Computed values

Q: What does HSE give for Li<sub>2</sub>CeAs<sub>2</sub> (lithium cerium arsenide) [P-3m1] (temperature: 300)?
A: The lattice thermal cond. κ<sub>latt</sub> ∥ c (T = 300 K, HSE06, Boltzmann eq.) is 7.20 W m⁻¹ K⁻¹.

Q: What does HSE give for MgZnS2 [Pna21] (temperature: 300)?
A: The lattice thermal cond. κ<sub>latt</sub> ∥ c (T = 300 K, HSE06, Boltzmann eq.) is 13.48 W m⁻¹ K⁻¹.

Task: estimate the HSE result for Cu<sub>2</sub>HgSiTe<sub>2</sub>Se<sub>2</sub> [Fmm2] (temperature: 300).
Answer: lattice thermal cond. κ<sub>latt</sub> ∥ c (T = 300 K, HSE06, Boltzmann eq.) 0.73 W m⁻¹ K⁻¹

Task: estimate the HSE result for SnHgCu2SeS3 [Cm] (temperature: 300).
Answer: lattice thermal cond. κ<sub>latt</sub> ∥ c (T = 300 K, HSE06, Boltzmann eq.) 2.11 W m⁻¹ K⁻¹

Task: estimate the HSE result for MgZn<sub>4</sub>O<sub>5</sub> (magnesium zinc oxide) [Cm] (temperature: 300).
Answer: lattice thermal cond. κ<sub>latt</sub> ∥ c (T = 300 K, HSE06, Boltzmann eq.) 26.37 W m⁻¹ K⁻¹

Q: What does HSE give for CdInSbTe [R3m] (temperature: 300)?
A: The lattice thermal cond. κ<sub>latt</sub> ∥ c (T = 300 K, HSE06, Boltzmann eq.) is 6.24 W m⁻¹ K⁻¹.

Q: What does HSE give for AgIn<sub>2</sub>AsTe<sub>2</sub> [I-4m2] (temperature: 300)?
A: The lattice thermal cond. κ<sub>latt</sub> ∥ c (T = 300 K, HSE06, Boltzmann eq.) is 1.69 W m⁻¹ K⁻¹.

Task: estimate the HSE result for MgHg<sub>4</sub>Te<sub>5</sub> (magnesium mercury telluride) [I-4] (temperature: 300, grain: 20).
Answer: lattice thermal cond. κ<sub>latt</sub> ∥ c (T = 300 K, HSE06, Boltzmann eq.) 1.10 W m⁻¹ K⁻¹

Q: What does HSE give for BaZr<sub>2</sub>O<sub>5</sub> (barium zirconium oxide) [C2/m] (temperature: 300)?
A: The lattice thermal cond. κ<sub>latt</sub> ∥ c (T = 300 K, HSE06, Boltzmann eq.) is 1.54 W m⁻¹ K⁻¹.

Q: What does HSE give for ilmenite-type ZnSnO3 [R-3] (temperature: 300)?
A: The lattice thermal cond. κ<sub>latt</sub> ∥ c (T = 300 K, HSE06, Boltzmann eq.) is 4.96 W m⁻¹ K⁻¹ and the κ<sub>L</sub> enhancement of the isotopically pure crystal over natural abundance at room temperature in HSE06 is 1.04 %.

Q: What does HSE give for Cu<sub>2</sub>CdSnTe<sub>2</sub>Se<sub>2</sub> [Fmm2] (temperature: 300)?
A: The lattice thermal cond. κ<sub>latt</sub> ∥ c (T = 300 K, HSE06, Boltzmann eq.) is 3.58 W m⁻¹ K⁻¹.

Q: What does HSE06+D3 give for InGeTe<sub>3</sub> [R-3] (temperature: 300)?
A: The lattice thermal cond. κ<sub>latt</sub> ∥ c (T = 300 K, HSE06, Boltzmann eq.) is 0.81 W m⁻¹ K⁻¹.
Measurements on it find a thermal conductivity of 0.75 W/(m K) (polycrystal, 95% dense, 295 K, laser flash).